1. Al4P2BiSb in Pmm2, -1.2% uniaxial strain along [010]: DFT (PBEsol) a 4.134 Å, lattice parameter b 8.167 Å, lattice parameter c 5.898 Å, mass per unit volume 4.174 g/cm³, mean NN distance 2.478 Å, shortest Bi–neighbor distance in the first coordination shell 2.666 Å
2. AlInO₃ in R-3, rhombohedral: WC cell volume per atom 10.6 Å³ per atom
3. Pb₂BiNbO₆ in P4/mmm, tetragonal: MACE-MPA-0 (machine-learned potential) (remark: without LO-TO splitting) highest phonon wavenumber at q = 0 (without LO–TO splitting) 690 cm-1
4. wurtzite indium phosphide, [0001] axis strained uniaxially by +3%: PET-OMat-S (machine-learned potential) (remark: without LO-TO splitting) highest phonon wavenumber at q = 0 (without LO–TO splitting) 299 cm-1; vs expt.: unstrained InP (zinc blende, F-43m): highest zone-centre phonon 302 cm⁻¹ (confocal micro-Raman)
5. Na₂Au₂TeSe in P4mm, tetragonal, under 1 GPa pressure: DFT (PBEsol) cell volume per atom 22.2 Å³ per atom
6. Tl₂Y₂S₃O in Pm, monoclinic, biaxial ε_∥ = -2%, (001) plane: r2SCAN+rVV10 CBM effective mass 0.62 m0
7. HfTiNbN3 in P-3m1, +1.5% uniaxial strain along [0001]: DFT (PBEsol) cell volume per atom 10.4 Å³ per atom
8. HfZrGe2O8 in P422, +1.2% biaxial strain in the (001) plane: DFT (PBEsol) cell volume per atom 10.3 Å³ per atom
9. TiSn₂SiO₈ in P-1, triclinic: rigid-ion Morse (force field) cell volume per atom 10.6 Å³ per atom
10. sigma-Ta2Al in P42/mnm: r2SCAN meta-GGA cell volume per atom 17.0 Å³ per atom
11. Rb₂PbO₃ in Cmcm, orthorhombic, [100] axis strained uniaxially by +1.6%: SevenNet-0 (machine-learned potential) strain energy per atom 0.874 meV atom⁻¹, σ (uniaxial, tension positive) 0.773 GPa
12. epsilon-titanium hydride: r2SCAN meta-GGA DOS within ~0.2 eV of E_F 0.335 states/eV per atom
13. ordered Si₀.₅Ge₀.₅ in P2₁/m, monoclinic, biaxial ε_∥ = +2%, (001) plane: DFT-LDA (remark: without LO-TO splitting) highest phonon wavenumber at q = 0 (without LO–TO splitting) 483 cm-1; vs expt.: Si0.5Ge0.5 (diamond-type random alloy, Fd-3m): highest zone-centre phonon 490 cm⁻¹ (film, 300 K, Raman scattering)
14. ordered GeTe₀.₅S₀.₅ in P4/mmm, tetragonal: CHGNet 0.3.0 (machine-learned potential) cell volume per atom 24.0 Å³ per atom
15. wurtzite germanium carbide: HSE06 hybrid DFT calculated band-gap energy 3.23 eV
16. GaTaC₂ in P6₃mc, hexagonal: DFT (PBEsol) CBM effective mass 0.41 m0
17. gadolinium arsenide in Fm-3m, cubic: DFT (PBEsol) total magnetic moment per atom 3.49 μB/atom
18. NbGeSb in P4/nmm, tetragonal, +3% [110] uniaxial strain, lateral dimensions fixed: DFT (PBEsol) calculated band-gap energy 0.00 eV
19. TmNi₄P₂ in P4₂/mnm, tetragonal: DFT (PBE) heat of formation -0.85 eV per atom
20. HfWS₄ in P-4m2, tetragonal: rev-vdW-DF2 (remark: doubtful: it includes the strain energy of another functional's geometry) heat of formation -0.76 eV per atom
21. Th3P4-type hafnium(IV) nitride: r2SCAN meta-GGA cell volume per atom 10.7 Å³ per atom; vs expt.: volume 10.75 Å³/atom (diffraction)
22. ordered CsCl₀.₅Br₀.₅ in P4/mmm, tetragonal, +3.6% biaxial strain parallel to (001), zero out-of-plane strain: HSE06 hybrid DFT calculated band-gap energy 5.65 eV
23. Al₃V₃As₈ in R3, rhombohedral: DFT (PBEsol) DOS within ~0.4 eV of E_F 0.534 states/eV per atom, spin polarisation near the Fermi level 73.08 %, largest single-site spin moment (m_max) 2.223 Bohr magnetons
24. beta-tin nitride in P6₃/m, hexagonal: HSE06 hybrid DFT calculated minimum direct energy gap 1.375 eV; vs expt.: Sn3N4 (γ, spinel, Fd-3m): band gap 1.55 eV